First-principles data

NiMoO$_{3}$ [R$\bar{3}$] / r²SCAN (remark: without LO-TO splitting) / highest Γ-point phonon frequency 669 cm^-1
TaTi2Ru [P4/mmm], on the lattice of ZrTi2Ru / GGA-PBEsol / calculated band gap 0.0 eV
NbSi$_{3}$CGe$_{3}$ [Pmm2] / r²SCAN (remark: without LO-TO splitting) / highest Γ-point phonon frequency 642 cm^-1
Ba$_{3}$Lu$_{4}$O$_{9}$ [R3] / r2SCAN0 / calculated lowest direct bandgap 6.061 eV [experiment: band gap 5.64 eV (powder, diffuse reflectance)]
pyrargyrite (Ag3SbS3) [R3c] / r²SCAN (remark: without LO-TO splitting) / highest Γ-point phonon frequency 335 cm^-1 [experiment: highest zone-centre phonon 322 cm⁻¹ (powder, 77 K, infrared absorption)]
In$_{4}$GaP$_{3}$Sb$_{2}$ [R3m] / r²SCAN (remark: without LO-TO splitting) / highest Γ-point phonon frequency 321 cm^-1
ZrTiNbAu [P4mm] / GGA-PBEsol / B$_{0}$ 146 GPa
Y$_{2}$Cl$_{2}$IBr$_{3}$ [P1] / r2SCAN+D3(BJ) (remark: doubtful) / hole effective mass (harmonic mean over directions) 1.855 m_e